First-principles data

crystal  space group  method  volume [Å³ per atom]  measured
CdSn4Te5  I4/m  SOGGA  30  -
Nb2WSi2  P4/mbm  r2SCAN meta-GGA  15  -
tetragonal LiAu$_2$PO$_4$  I$\bar{4}$  vdW-DF3-opt1  12  -
Hf3S5Te  P31m  PET-OMat-S+D3(BJ) (machine-learned potential)  23  -
orthorhombic Ag$_2$SiSeTe$_2$  Cmc2$_1$  HSE06 hybrid DFT  29  -
orthorhombic TlVNb$_4$  Amm2  PET-OMat-S (machine-learned potential)  18  -
MgHgZn2S4  Cm  MACE-MPA-0 (machine-learned potential)  23  -
monoclinic PtLa$_2$Si$_2$  C2/m  GGA-PBEsol  23  -
tetragonal AlMg$_2$Ca$_3$  P4/mmm  GGA-PBEsol  28  -
monoclinic Al$_2$InAs$_3$  Cm  r2SCAN meta-GGA  25  -
Ta2Ni3  P4/nmm  MACE-MPA-0 (machine-learned potential)  14  -
monoclinic In$_3$YLa$_2$SeS$_5$  Cm  GGA-PBEsol  27  -
monoclinic ordered Sn$_{0.4}$Ge$_{0.2}$Si$_{0.4}$  C2/m  MACE-MPA-0 (machine-learned potential)  26  -
rhombohedral SbInSeTe$_2$  R3m  rev-vdW-DF2  30  -
ErAg2In  Fm-3m  r2SCAN meta-GGA  21  volume 20.37 Å³/atom (diffraction)
rhombohedral HfGaAlMgO$_6$  R3  HSE06 hybrid DFT  10  -
tetragonal Al$_5$AgNi$_4$  P4/mmm  r2SCAN meta-GGA  13  -
Mg4As3P5  P1  HSE06 hybrid DFT  24  -
tetragonal KHI$_2$  I4/mcm  HSE06 hybrid DFT  36  -
CsLiZrF6  P312  GGA-PBEsol  19  -
β-TiAl$_2$O$_5$  -  GGA-PBEsol  10  -
monoclinic CdPb$_4$Se$_3$Te$_2$  C2/m  HSE06 hybrid DFT  30  -
monoclinic Ni$_2$PdPtSi$_4$  Pm  r2SCAN meta-GGA  13  -
monoclinic Au$_3$Pd$_7$  C2/m  r2SCAN meta-GGA  16  -
trigonal Ni$_5$Pd  P$\bar{3}$m1  SevenNet-0 (machine-learned potential)  12  -
tetragonal Al$_3$Ni$_2$Ru  P4/mmm  r2SCAN meta-GGA  12  -
orthorhombic ordered K$_{0.5}$Na$_{2.5}$As  Immm  MACE-MPA-0 (machine-learned potential)  31  -
orthorhombic PtAlCuTi$_2$  Amm2  PET-OMat-S (machine-learned potential)  15  -
Pb3CdTe4  Cmmm  r2SCAN meta-GGA  33  -
tetragonal Sn$_2$Pb$_2$Te$_3$S  P4/mmm  GGA-PBEsol  31  -
brookite TiO2  Pbca  r2SCAN meta-GGA  11  volume 10.72 Å³/atom (diffraction)
orthorhombic Al$_2$PdFe$_2$B$_2$  Cmmm  PET-OMat-S (machine-learned potential)  11  -